{"compound": "CsPF6", "space_group": "Fm-3m", "method": "r2SCAN0", "net moment [μB per atom]": 0.00}
{"compound": "I₂PSbZn₄", "space_group": "I4̄, tetragonal", "method": "HSEsol", "net moment [μB per atom]": 0.00}
{"compound": "Pt₅SnTh", "space_group": "R3̄m, rhombohedral", "method": "DFT-r2SCAN", "density [g/cm³]": 16.93, "energy above competing phases [meV/atom]": 43, "cohesive energy [eV/atom]": 6.21, "states at Fermi level [per eV per atom]": 0.37}
{"compound": "Ag₂CsSe₂Tl", "space_group": "P2₁/m, monoclinic", "method": "DFT-HSE06", "calculated band gap [eV]": 1.70}
{"compound": "AuO₆SeY", "space_group": "C2/m, monoclinic", "method": "DFT-HSE06", "calculated least direct gap [eV]": 3.49}
{"compound": "NaPSr", "space_group": "P6̄2m, hexagonal", "method": "G0W0 with the Wannier-Mott model (from r2SCAN)", "energy of the lowest direct exciton by G0W0 and the Bethe-Salpeter equation [eV]": 2.43}
{"compound": "lanthanum orthophosphate (LaPO₄)", "space_group": "Cmcm, orthorhombic", "method": "DFT-r2SCAN", "density [g/cm³]": 4.62, "cohesive energy [eV/atom]": 6.39, "expt.": "LaPO4 (monazite, P21/c): density = 5.08 g/cm³ (calculated from cell)"}
{"compound": "Cs₂F₁₃Tl₂V₃", "space_group": "P4/mmm, tetragonal", "method": "r2SCAN+U", "volume [Å³ per atom]": 17.4}
{"compound": "C₃MgN₆Na₄", "space_group": "Im3̄m, cubic", "method": "DFT-r2SCAN", "net moment [μB per atom]": 0.00}
{"compound": "Ag₄AsClO₄", "space_group": "I4̄, tetragonal", "method": "DFT-HSE06", "calculated least direct gap [eV]": 1.87}
{"compound": "Fe₂Na₂S₃Se", "space_group": "P2₁, monoclinic", "method": "DFT-r2SCAN", "lead of the best altermagnetic order over the best other [meV per magnetic atom]": 76.8, "mean altermagnetic splitting [eV]": 0.032, "largest altermagnetic splitting [eV]": 0.16}
{"compound": "MoNaO₆Os", "space_group": "P3, trigonal", "method": "r2SCAN+U", "largest atomic moment [μB]": 1.22, "magnetisation [T]": 0.00, "lead of parallel spins over the best other order [meV per magnetic atom]": -19}
{"compound": "Cl₄FeMo", "space_group": "P4̄2c, tetragonal", "method": "r2SCAN+U+rVV10", "energy of formation [eV per atom]": -1.04}
{"compound": "Y2IrCd", "space_group": "Fm-3m", "method": "DFT-PBE", "energy of formation [eV per atom]": -0.55}
{"compound": "Hf₅NiSn₃", "space_group": "P6₃/mcm, hexagonal", "method": "DFT-r2SCAN", "density [g/cm³]": 11.90, "energy above competing phases [meV/atom]": 36, "cohesive energy [eV/atom]": 5.59, "states at Fermi level [per eV per atom]": 0.79}
{"compound": "Ba₂FeO₆Sb", "space_group": "P3̄m1, trigonal", "method": "DFT-r2SCAN", "density [g/cm³]": 6.60, "energy above competing phases [meV/atom]": -46, "cohesive energy [eV/atom]": 5.19}
{"compound": "BiMnO(AsO4)", "space_group": "C2/c", "method": "r2SCAN+U", "spin polarisation of a current along its best direction [%]": 0.0, "largest altermagnetic splitting [eV]": 0.00, "mean altermagnetic splitting [eV]": 0.000, "lead of the best altermagnetic order over the best other [meV per magnetic atom]": -3.5}
{"compound": "Mo₃SeTe₃", "space_group": "R3̄, rhombohedral", "method": "r2SCAN+rVV10", "density [g/cm³]": 7.17, "cohesive energy [eV/atom]": 4.39, "states at Fermi level [per eV per atom]": 0.51}
{"compound": "Ba₂CoNbO₆", "space_group": "C2/m, monoclinic", "method": "r2SCAN+U", "density [g/cm³]": 6.31, "energy above competing phases [meV/atom]": 36}
{"compound": "titanium(III) chloride (TiCl₃)", "space_group": "P1̄, triclinic", "method": "DFT-PBE", "volume [Å³ per atom]": 27.4, "expt.": "TiCl3 (R-3): volume = 24.04 Å³/atom (diffraction)"}
{"compound": "Tl2HfF6", "space_group": "P-3m1", "method": "DFT-HSE06", "volume [Å³ per atom]": 18.5}
{"compound": "B₂F₂O₃Pb", "space_group": "Iba2, orthorhombic", "method": "DFT-PBEsol", "energy of formation [eV per atom]": -2.43}
{"compound": "tungsten oxydichloride (WOCl₂)", "space_group": "P4₂/mcm, tetragonal", "method": "r2SCAN+U+rVV10", "remark": "the magnetic order is undecided", "largest atomic moment [μB]": 1.21, "magnetisation [T]": 0.29, "lead of parallel spins over the best other order [meV per magnetic atom]": 0.0}
{"compound": "Ag2PdO2", "space_group": "Immm", "method": "r2SCAN+rVV10", "bulk modulus [GPa]": 117}
{"compound": "Li₂Se₄SiZn", "space_group": "I4̄, tetragonal", "method": "DFT-HSE06", "calculated least direct gap [eV]": 3.75, "density [g/cm³]": 3.82, "energy above competing phases [meV/atom]": -8}
{"compound": "CuNi₃O₄", "space_group": "Cmmm, orthorhombic", "method": "DFT-r2SCAN", "energy of formation [eV per atom]": -1.03}
{"compound": "Ti6InBi", "space_group": "Pm-3", "method": "DFT-PBE", "calculated band gap [eV]": 0.00}
{"compound": "barium monoferrite (BaFe₂O₄)", "space_group": "C2, monoclinic", "method": "DFT-PBE", "density [g/cm³]": 4.55, "energy above competing phases [meV/atom]": 6, "cohesive energy [eV/atom]": 5.31, "expt.": "BaFe2O4 (hexagonal, P63/mmc): density = 4.78 g/cm³ (298 K, X-ray)"}
{"compound": "Au₂F₁₅Sc₃", "space_group": "P1̄, triclinic", "method": "r2SCAN+rVV10", "bulk modulus [GPa]": 35}
{"compound": "CaLa3Co3C3", "space_group": "Imm2", "method": "DFT-r2SCAN", "largest atomic moment [μB]": 1.26, "magnetisation [T]": 0.00, "size of the spin polarisation at Fermi level [%]": 0.0, "lead of parallel spins over the best other order [meV per magnetic atom]": -89}
{"compound": "AuLaSb₂", "space_group": "P4/nmm, tetragonal", "method": "r2SCAN+rVV10", "shear modulus [GPa]": 30, "Young's modulus [GPa]": 78}
{"compound": "manganese carbodiimide (MnCN₂)", "space_group": "R3̄m, rhombohedral", "method": "DFT-HSE06", "calculated band gap [eV]": 3.47, "expt.": "band gap = 3.4 eV (powder, 295 K, N K-edge X-ray emission and absorption)"}